Simulation summary

CoFeSi2Sr [I-4m2]
functional: HISS
remark: without LO-TO splitting
highest phonon wavenumber at q = 0 (without LO–TO splitting): 450 cm^-1

Au2TiAl [Fm-3m]
functional: PET-OMat-S (machine-learned potential)
remark: without LO-TO splitting
highest phonon wavenumber at q = 0 (without LO–TO splitting): 213 cm^-1

ordered BaSe0.25Te0.75 [Pmmm]
functional: r2SCAN
remark: without LO-TO splitting
highest phonon wavenumber at q = 0 (without LO–TO splitting): 121 cm^-1

Zr4N4At3Br [Fmm2]
functional: r2SCAN+D3(BJ)
remark: without LO-TO splitting
highest phonon wavenumber at q = 0 (without LO–TO splitting): 758 cm^-1

Hf3S2Se2Te2 [P3m1]
functional: r2SCAN+rVV10
remark: without LO-TO splitting
highest phonon wavenumber at q = 0 (without LO–TO splitting): 293 cm^-1

SnSTe [I212121], -3% uniaxial strain along [100], other dimensions held
functional: HSE06
remark: without LO-TO splitting
highest phonon wavenumber at q = 0 (without LO–TO splitting): 338 cm^-1

AlPt2Sc3 [Immm]
functional: HSE06
remark: without LO-TO splitting
highest phonon wavenumber at q = 0 (without LO–TO splitting): 355 cm^-1

CaCo2Ge2Y [P-3m1]
functional: HSE06
remark: without LO-TO splitting
highest phonon wavenumber at q = 0 (without LO–TO splitting): 240 cm^-1

HfSiZr [P4/nmm]
functional: HISS
remark: without LO-TO splitting
highest phonon wavenumber at q = 0 (without LO–TO splitting): 347 cm^-1

MoAuZn [P4mm]
functional: PBEsol
remark: without LO-TO splitting
highest phonon wavenumber at q = 0 (without LO–TO splitting): 226 cm^-1

Al3As5BGa [R3m], (0001) in-plane biaxial strain of -1.5%
functional: PET-MAD-S 1.6 (machine-learned potential)
remark: without LO-TO splitting
highest phonon wavenumber at q = 0 (without LO–TO splitting): 619 cm^-1

lead dioxide [I4/m], uniaxially strained by -3% along [110]
functional: CHGNet 0.3.0 (machine-learned potential)
remark: without LO-TO splitting
highest phonon wavenumber at q = 0 (without LO–TO splitting): 551 cm^-1
measured: unstrained PbO2 (P42/mnm): highest zone-centre phonon = 653 cm⁻¹ (Raman)

AgAuIn2Pd [P3m1]
functional: MACE-MPA-0 (machine-learned potential)
remark: without LO-TO splitting
highest phonon wavenumber at q = 0 (without LO–TO splitting): 165 cm^-1

Rb2AgInCl6 double perovskite [Fm-3m]
functional: PBEsol
remark: without LO-TO splitting
highest phonon wavenumber at q = 0 (without LO–TO splitting): 286 cm^-1

NiPSr [P-6m2]
functional: AM05
remark: without LO-TO splitting
highest phonon wavenumber at q = 0 (without LO–TO splitting): 335 cm^-1

PbS2Sn [P4/nmm]
functional: PBEsol
remark: without LO-TO splitting
highest phonon wavenumber at q = 0 (without LO–TO splitting): 208 cm^-1

bismuth oxyselenide [I4/mmm], sheared by +4.5% between the [001] and [110] axes
functional: PBE0
remark: without LO-TO splitting
highest phonon wavenumber at q = 0 (without LO–TO splitting): 442 cm^-1

Ag3BaGe [I4mm], in the BaAg3Pb lattice
functional: PET-OMAD-S (machine-learned potential)
remark: without LO-TO splitting
highest phonon wavenumber at q = 0 (without LO–TO splitting): 142 cm^-1

Sc3Pb [P63/mmc]
functional: HISS
remark: without LO-TO splitting
highest phonon wavenumber at q = 0 (without LO–TO splitting): 239 cm^-1

FeNi4 [Immm]
functional: r2SCAN
remark: without LO-TO splitting
highest phonon wavenumber at q = 0 (without LO–TO splitting): 280 cm^-1

AuCu2Sn2 [P3m1], at p = 3 GPa
functional: r2SCAN
remark: without LO-TO splitting
highest phonon wavenumber at q = 0 (without LO–TO splitting): 199 cm^-1

Ag3Pt [Pm-3m]
functional: vdW-DF2
remark: without LO-TO splitting
highest phonon wavenumber at q = 0 (without LO–TO splitting): 141 cm^-1

MgSe2 [R-3m]
functional: r2SCAN
remark: without LO-TO splitting
highest phonon wavenumber at q = 0 (without LO–TO splitting): 285 cm^-1

strontium zinc oxide [Pnma], at p = 12 GPa
functional: HSE06
remark: without LO-TO splitting
highest phonon wavenumber at q = 0 (without LO–TO splitting): 638 cm^-1